Computed values

Task: estimate the PBEsol result for Hf substituting for Ti (next to 2 C and 4 N) in Ti5C2N3 (space group I4/mmm) (10% Hf).
Answer: cell parameter a 3.022 Å, c-axis lattice parameter 21.43 Å, average distance from the dopant site to its 6 nearest neighbors 2.163 Å and volumetric strain based on volume per atom 2.695 %

Q: What does r2SCAN+D3(BJ) give for an ultrathin sheet of ordered Zr₀.₅Ti₀.₅Se₁.₅Te₀.₅ (space group Pm) (5 layers thick) (remark: doubtful: differences from other cells or methods may come from unequal k-meshes, smearings or other settings)?
A: The electronic DOS in a window of about ±0.2 eV centered on the Fermi energy is 0.165 states/eV per atom.

Task: estimate the PBEsol result for a neutral Ba-on-Sr antisite (site 2 of 2) in Ba2Sr2MoRuO8 (space group Amm2) (28-atom cell, from the pure elements) (remark: doubtful: it includes the strain energy of another functional's geometry).
Answer: ΔE_f 0.00 eV

Q: What does PBE give for a (010) slab of Nb₂Ta₂CN₃ (space group C2/m) (6.0 Å thick)?
A: The electronic DOS in a window of about ±0.2 eV centered on the Fermi energy is 0.595 states/eV per atom.

Q: What does PBE give for a (0001)-cut slab of magnesium titanium trioxide (ca. 9 Å thick)?
A: The cell parameter a is 5.096 Å, the mean nearest-neighbour distance is 1.862 Å and the out-of-plane distance between the outermost atoms is 7.963 Å.

Q: What does PBE give for Be₂CaP₂ (space group C2/m)?
A: The volume per atom is 16.0 Å3/atom.

Q: What does r²SCAN give for an O-on-N substitution (next to 2 Hf and 4 Ti) in Ti₅HfN₆ (space group P1̄) (1/12 substitution)?
A: The electronic DOS in a window of about ±0.4 eV centered on the Fermi energy is 0.398 states/eV per atom.

Task: estimate the PBE result for ordered Ga₀.₆Al₀.₄As₀.₈P₀.₂ (space group Cm).
Answer: CBM effective mass 0.06 mₑ

Task: estimate the rev-vdW-DF2 result for neutral Hf on the Si site (6-fold site) in Hf₃Si₃P₈ (space group C2) (pure-element reservoirs, 28-atom supercell) (remark: doubtful: it includes the strain energy of another functional's geometry).
Answer: ΔE_f -2.31 eV

Q: What does PBE give for a S-on-Se substitution (next to 2 Mo and 1 W) in MoW₂NbSe₈ (space group Pmm2) (1/16 substitution) (remark: doubtful)?
A: The electronic DOS in a window of about ±0.4 eV centered on the Fermi energy is 0.264 states/eV per atom.

Task: estimate the PET-OMat-S (machine-learned potential) result for a (112̄0) slab of CuNi (space group P6̄m2) (4.9 Å thick).
Answer: specific surface energy 2.11 J m-2

Task: estimate the r²SCAN result for an ultrathin sheet of ordered Sn₀.₅Ge₀.₅HfO₃.
Answer: mean nearest-neighbour distance 2.043 Å, out-of-plane distance between the outermost atoms 4.247 Å, cell parameter a 5.325 Å, average distance d_avg from Sn to the 3 nearest atoms 2.160 Å and average distance d_avg from Ge to the 3 nearest atoms 1.986 Å

Task: estimate the WC result for neutral S on the Se site (next to 3 Cd and 1 Zn) in Zn₅CdS₃Se₃ (space group P3m1) (pure-element reservoirs, 36-atom supercell) (remark: doubtful: it includes the strain energy of another functional's geometry).
Answer: ΔE_f -0.32 eV

Task: estimate the WC result for ZnMg₂O₃ (space group P1̄).
Answer: calculated max. energy gap near E_F 2.517 eV and calculated energy gap between occupied and unoccupied states 2.517 eV

Q: What does r²SCAN give for a (110) slab of lithium nitride hydride (space group I4₁/a) (3.4 Å thick)?
A: The specific surface energy is 0.79 J m-2.

Q: What does PBE give for the (11-20) surface of GeSnC2 (space group R3m) (3.4 Å film)?
A: The mean nearest-neighbour distance is 1.757 Å, the film thickness (nucleus to nucleus) is 2.407 Å and the min. internuclear distance is 1.315 Å.

Task: estimate the PBEsol result for the (001) surface of Ti2C (space group Fd-3m) (4.3 Å film).
Answer: work function 3.82 eV

Task: estimate the HSE06 result for an ultrathin sheet of ZrHf₂S₃Se₃.
Answer: conduction band minimum below the vacuum level 4.86 eV

Q: What does PBEsol give for RuRh5 (space group C2/m)?
A: The min. internuclear distance is 2.645 Å.

Task: estimate the Stillinger-Weber (force field) result for ordered Hg₀.₅Zn₀.₅S (space group P3m1).
Answer: bulk modulus B_0 87 GPa

Q: What does PBE give for Ru₆LaDyB₄ (space group P6/mmm)?
A: The electronic DOS in a window of about ±0.4 eV centered on the Fermi energy is 1.412 states/eV per atom, the spin polarization near E_F is -45.02 % and the largest local spin magnetic moment μ_spin is 4.713 μB.

Q: What does r2SCAN+rVV10 give for rock-salt lead monoselenide?
A: The volume per atom is 28.9 Å3/atom.
In the lab, PbSe (Fm-3m) shows a volume of 28.71 Å³/atom (diffraction).

Q: What does revPBE give for Al₄CuPt (space group I422) (remark: doubtful: it includes the strain energy of another functional's geometry)?
A: The formation enthalpy is -0.39 eV atom⁻¹.

Q: What does HSE06@PBE give for a (0001) slab of yttrium sesquioxide (space group R3̄c) (10.1 Å thick)?
A: The calculated band-gap energy is 3.79 eV.
Experiment gives bulk Y2O3 (Ia-3) a band gap of 5.5 eV.